Formula, Space group, System, Theory, Calculated E_g [eV], lab value
HfO₆SiV, "P3m1, No. 156", pressure: 10 GPa, DFT (PBEsol), 0.00, -
Al₂BInP₄, "P3m1, No. 156", -, r2SCAN meta-GGA, 0.38, -
zircon-type ScAsO4, I41/amd, -, r2SCAN meta-GGA, 4.34, -
3R-tantalum disulphide, "R3m, No. 160", "initial structure: R3m, variant 1", r²SCAN+rVV10, 0.00, -
lead(II) zirconate, "Amm2, No. 38", under biaxial strain of +0.8% in the (010) plane, HSE06@PBE, 3.73, -
orthorhombic ruthenium diboride, -, -1% [001] uniaxial strain, DFT (PBEsol), 0.00, "unstrained RuB2 (orthorhombic layered, puckered boron honeycomb, Pmmn): band gap = 0 eV (metallic, no gap)"
AlAs₄Ga₃, "Pmm2, No. 25", +1% [100] uniaxial strain, HSE06@PBE, 1.48, "Ga0.75Al0.25As (alloy, F-43m): band gap = 1.81 eV (film, 300 K, direct, reflectivity)"
TlCdCl3, Pm-3m, -, r²SCAN+rVV10, 2.58, -
γ-tin difluoride, "P4₁2₁2, No. 92", +4.5% [001] uniaxial strain, HSE06@PBE, 4.08, -
PtSnTe₄, "P2/m, No. 10", -, HSE06 hybrid DFT, 0.00, -
B₂CoV, "I-4m2, No. 119", pressure: 2.5 GPa, r2SCAN meta-GGA, 0.00, -
CdPSe₃, "R-3, No. 148", under biaxial strain of -2% in the (0001) plane, DFT-LDA, 1.13, "unstrained CdPSe3 (rhombohedral, R-3): band gap = 2.28 eV"
PbS₃Ti, "Amm2, No. 38", -, DFT (PBE), 0.61, -
SbNbS4, P3m1, -, DFT (PBEsol), 0.00, -
Hf₂O₆SnSr, "Amm2, No. 38", -, HSE06@PBE, 4.50, -
AlB₂N₃, "Fmm2, No. 42", -, optB88-vdW, 2.71, -
Be₁₂Ta, "I4/mmm, No. 139", "biaxially strained by +4.5% in the (100) plane, cell otherwise fixed", DFT (PBEsol), 0.00, "unstrained Be12Ta (I4/mmm): band gap = 0 eV (metallic, no gap)"
wurtzite GaN, P63mc, +2.4% biaxial strain in the (10-10) plane, PBEsol+D3(BJ), 1.56, unstrained GaN (P63mc): band gap = 3.39 eV (bulk)
CdGeMgO₆Sn, "R3, No. 146", -, GW (G0W0 from PBE), 3.20, -
Al₂Ge₂Ni₇, "P-6m2, No. 187", -, vdW-DF, 0.00, -
CaClF, "F-43m, No. 216", lattice parameters set to PbFCl values, HSE06@PBE, 7.31, -
Sc₂Se₂Te, -, 2D slab, r2SCAN meta-GGA, 0.91, -
C₅Si₄Ti, "I-4m2, No. 119", -, PBE0, 2.47, -
CdO₅Sn₂, "Cmcm, No. 63", -, PBE0@PBE, 2.46, -
Al₄GaN₆Y, "Cm, No. 8", under biaxial strain of +3% in the (100) plane, HSE06@PBE, 3.65, -
AlGaIn₂Se₆, "P-6m2, No. 187", -, TPSS, 0.00, -
O₂Sc₂Te, "I4/mmm, No. 139", -, HSE06 hybrid DFT, 0.59, -
AsHTe₃, "R-3, No. 148", -, HSE06 hybrid DFT, 0.00, -
Li8S3O, Pm-3m, +1.5% biaxial strain in the (001) plane, PBE0@PBE, 4.66, -
CdS₂Zn, "P3m1, No. 156", +2% axial strain along [0001] at fixed cross-section, PBE+SOC, 1.30, -
InAlP2, P3m1, +1% biaxial strain in the (0001) plane, HSE06@PBE, 1.95, "Al0.5In0.5P (alloy, F-43m): smallest direct gap = 2.69 eV (film, 5 K)"
yttrium triiodide, -, 2D slab, PW91, 2.99, -